Computed values

| formula | symmetry | theory | calculated electronic band gap [eV] | measured |
|---|---|---|---|---|
| hexagonal diamond silicon | P6_3/mmc, No. 194 | DFT (PBEsol) | 0.30 | band gap 1.2 eV (4-layer polytype, optical transmission) |